{"compound": "EuBi3O4Cl3", "space_group": "I4mm", "method": "r²SCAN+rVV10", "atomic volume [Å³/atom]": 18.6}
{"compound": "Pu2Pt3Si5 (plutonium platinum silicide)", "space_group": "Ibam, orthorhombic", "method": "r2SCAN", "atomic volume [Å³/atom]": 17.3}
{"compound": "LiSc2Ga", "space_group": "Fm-3m", "method": "r2SCAN", "atomic volume [Å³/atom]": 19.1}
{"compound": "K2ZrWN4", "space_group": "I-4", "method": "r2SCAN", "atomic volume [Å³/atom]": 18.6}
{"compound": "NaBC", "space_group": "R3m, rhombohedral", "method": "r²SCAN+rVV10", "atomic volume [Å³/atom]": 9.9}
{"compound": "FeV2S6 (iron vanadium sulfide)", "space_group": "P-31m, trigonal", "system": "spin-unpolarized", "method": "r2SCAN", "atomic volume [Å³/atom]": 17.6}
{"compound": "CsFeTe2", "space_group": "I-4m2", "method": "r²SCAN+rVV10", "atomic volume [Å³/atom]": 35.0}
{"compound": "ScTe", "space_group": "P63/mmc", "system": "no spin", "method": "r2SCAN", "atomic volume [Å³/atom]": 25.6, "observed": "ScTe (P63/mmc): volume 24.71 Å³/atom (293 K, diffraction)"}
{"compound": "KBF2O2H2", "space_group": "C2/c, monoclinic", "method": "r²SCAN+rVV10", "atomic volume [Å³/atom]": 10.9}
{"compound": "La2Mn6O9 (lanthanum manganese oxide)", "space_group": "R-3, rhombohedral", "method": "r²SCAN+U", "atomic volume [Å³/atom]": 13.2}
{"compound": "HTeOF5", "space_group": "P21", "method": "r²SCAN+D4", "atomic volume [Å³/atom]": 12.7}
{"compound": "Li2MnF5 (lithium manganese fluoride)", "space_group": "P-1, triclinic", "method": "r²SCAN+rVV10", "atomic volume [Å³/atom]": 10.9, "observed": "Li2MnF5 (C2/c): volume 10.62 Å³/atom (diffraction)"}
{"compound": "intermetallic La3Pt3Bi4", "space_group": "I-43d, cubic", "method": "PBE", "atomic volume [Å³/atom]": 27.1}
{"compound": "Sc2RhSi2 (scandium rhodium silicide)", "space_group": "C2/c, monoclinic", "method": "r2SCAN", "atomic volume [Å³/atom]": 16.8}
{"compound": "Li2EuBe2Ge2 (lithium europium beryllium germanide)", "space_group": "R-3m, rhombohedral", "method": "r²SCAN+rVV10", "atomic volume [Å³/atom]": 17.0}
{"compound": "TiRuAs (titanium ruthenium arsenide)", "space_group": "Ima2, orthorhombic", "method": "r²SCAN+rVV10", "atomic volume [Å³/atom]": 14.7}
{"compound": "ThPO3F3", "space_group": "Pc", "method": "r2SCAN", "atomic volume [Å³/atom]": 15.4}
{"compound": "CsRbAgBr3 (cesium rubidium silver bromide)", "space_group": "Cmcm, orthorhombic", "method": "HSEsol", "atomic volume [Å³/atom]": 35.1}
{"compound": "CsNaSnAs2 (cesium sodium tin arsenide)", "space_group": "I-4m2, tetragonal", "method": "r²SCAN+rVV10", "atomic volume [Å³/atom]": 29.9}
{"compound": "CsCuCl3", "space_group": "R-3", "method": "r²SCAN+rVV10", "atomic volume [Å³/atom]": 38.9, "observed": "CsCuCl3 (P6122): volume 26.94 Å³/atom (diffraction)"}
{"compound": "MgBr2 (magnesium bromide)", "space_group": "P-3m1, trigonal", "method": "PBE", "atomic volume [Å³/atom]": 31.6}
{"compound": "Fr2IBr5", "space_group": "R-3m, rhombohedral", "method": "r²SCAN+rVV10", "atomic volume [Å³/atom]": 38.4}
{"compound": "Cu2PtCl6 (copper platinum chloride)", "space_group": "R-3, rhombohedral", "method": "r²SCAN+rVV10", "atomic volume [Å³/atom]": 20.9}
{"compound": "La4NiPtSb4 (lanthanum nickel platinum antimonide)", "space_group": "P-6m2, hexagonal", "method": "r2SCAN", "atomic volume [Å³/atom]": 28.8}
{"compound": "Rb2CoS2 (rubidium cobalt sulfide)", "space_group": "Ibam, orthorhombic", "method": "r²SCAN+rVV10", "atomic volume [Å³/atom]": 27.6}
{"compound": "LaSb5O12", "space_group": "R-3m, rhombohedral", "method": "r2SCAN", "atomic volume [Å³/atom]": 14.2, "observed": "volume 13.96 Å³/atom (293 K, diffraction)"}
{"compound": "Ta2BC", "space_group": "Cmcm, orthorhombic", "method": "r2SCAN", "atomic volume [Å³/atom]": 11.3}
{"compound": "C15 Laves phase Ir2Ce", "system": "spin-unpolarized", "method": "PBE", "atomic volume [Å³/atom]": 18.5}
{"compound": "Ti2VN3 (titanium vanadium nitride)", "space_group": "I4/mmm, tetragonal", "method": "r2SCAN", "atomic volume [Å³/atom]": 9.4}
{"compound": "BeMoN2 (beryllium molybdenum nitride)", "space_group": "P6_3/mmc, hexagonal", "method": "r2SCAN", "atomic volume [Å³/atom]": 8.3}
{"compound": "LiMnTe2 (lithium manganese telluride)", "space_group": "P3_121, trigonal", "method": "r2SCAN", "atomic volume [Å³/atom]": 23.8}
{"compound": "intermetallic Li2PtAl", "space_group": "F-43m, cubic", "method": "PBE", "atomic volume [Å³/atom]": 13.8, "observed": "volume 13.47 Å³/atom (diffraction)"}